DFT results

According to PBEsol, MgIn2 (C2/m) has a V/N of 23.6 Å^3/atom.

According to Stillinger-Weber (force field), ordered Cd<sub>0.5</sub>Hg<sub>0.5</sub>S<sub>0.5</sub>Se<sub>0.5</sub> (R3m) has a V/N of 26.4 Å^3/atom.

According to GFN1-xTB (tight binding), ordered W<sub>0.5</sub>Mo<sub>0.5</sub>SSe (P-6m2) (remark: doubtful: it relaxed to a cell whose proportions differ from the given one's by over 8%) has a V/N of 18.2 Å^3/atom.

When TiNiSi (Pnma) is measured, the volume is 13.19 Å³/atom (diffraction). According to r2SCAN, orthorhombic TiNiSi (Pnma) has a V/N of 13.0 Å^3/atom.

At the PET-OMAD-S (machine-learned potential) level, In<sub>6</sub>AlBN<sub>2</sub>P<sub>6</sub> (Imm2) shows a V/N of 20.1 Å^3/atom.

At the rigid-ion Morse (force field) level, ordered Ge<sub>0.5</sub>Si<sub>0.5</sub>O<sub>2</sub> (P-42<sub>1</sub>m) shows a V/N of 8.9 Å^3/atom.

At the EAM (force field) level, TiW (Cmmm) shows a V/N of 16.8 Å^3/atom.

At the r2SCAN level, ordered YAl<sub>0.5</sub>In<sub>0.5</sub>N<sub>2</sub> (Pmm2) shows a V/N of 12.7 Å^3/atom.

At the r2SCAN level, ordered In<sub>0.5</sub>Al<sub>0.5</sub>Bi (Amm2) shows a V/N of 28.4 Å^3/atom.

As measured, Co (Fm-3m) has a volume of 11.13 Å³/atom (diffraction). According to PBE, cobalt (Fm-3m) has a V/N of 10.9 Å^3/atom.

In the lab, MnCo2Si (Fm-3m) shows a volume of 11.09 Å³/atom (diffraction). At the MACE-MPA-0 (machine-learned potential) level, full-Heusler MnCo<sub>2</sub>Si shows a V/N of 11.0 Å^3/atom.

According to PBEsol, wurtzite aluminium phosphide has a V/N of 20.8 Å^3/atom.

According to rSCAN, TaW (Pm-3m) has a V/N of 16.8 Å^3/atom.

According to AM05, ordered Mg<sub>0.25</sub>Zn<sub>0.75</sub>O (Pm) has a V/N of 12.0 Å^3/atom.

According to PBE+D3(BJ), SnSSe (P3m1) has a V/N of 23.9 Å^3/atom.

At the PET-OMat-S (machine-learned potential) level, In<sub>3</sub>P<sub>2</sub>As (P3m1) shows a V/N of 27.5 Å^3/atom.

According to PBEsol, Ga2NAs (R3m) has a V/N of 16.7 Å^3/atom.

At the PBEsol level, CoPdGe<sub>2</sub> (Pmn2<sub>1</sub>) shows a V/N of 14.3 Å^3/atom.

At the PBE level, Ru<sub>5</sub>Ni (Pmn2<sub>1</sub>) shows a V/N of 13.4 Å^3/atom.

At the PET-OMAD-S+D3(BJ) (machine-learned potential) level, SnGe5C6 (P31m) shows a V/N of 12.3 Å^3/atom.

According to PBEsol, Ba<sub>2</sub>Sr<sub>2</sub>HfNbTi<sub>2</sub>O<sub>12</sub> (P-4m2) has a V/N of 13.0 Å^3/atom.

According to PBE+D3(BJ), NbWSe<sub>4</sub> (Cm) has a V/N of 20.2 Å^3/atom.

In experiments on NaSi2N3 (Cmc21), the volume is 10.59 Å³/atom (293 K, diffraction). According to PBEsol, NaSi2N3 (Cmc21) has a V/N of 10.6 Å^3/atom.

Experimentally, TiN (Fm-3m) has a volume of 9.49 Å³/atom (diffraction). According to PBEsol, titanium mononitride has a V/N of 9.3 Å^3/atom.

In experiments on SiC (P3m1), the volume is 10.34 Å³/atom (diffraction). According to PBEsol, silicon carbide (R3m) has a V/N of 10.6 Å^3/atom.

Experimentally, In2Te5 (C2/c) has a volume of 35.19 Å³/atom (diffraction). At the PBE level, In2Te5 (I4/m) shows a V/N of 36.7 Å^3/atom.

At the SevenNet-l3i5 (machine-learned potential) level, Hf<sub>2</sub>ZrTi<sub>3</sub>H<sub>6</sub> (Pm) shows a V/N of 11.5 Å^3/atom.

At the SevenNet-l3i5 (machine-learned potential) level, TiW6 (C2/m) shows a V/N of 16.2 Å^3/atom.

According to vdW-DF2, Ca<sub>3</sub>ZnO<sub>4</sub> (P-43m) has a V/N of 17.2 Å^3/atom.

According to r2SCAN, Zn5S4Te (I-4m2) has a V/N of 21.2 Å^3/atom.

At the MEAM (force field) level, Fe2Mn (I4/mmm) shows a V/N of 12.0 Å^3/atom.

According to MACE-MPA-0 (machine-learned potential), NaCu4S2O2 (P3m1) has a V/N of 14.4 Å^3/atom.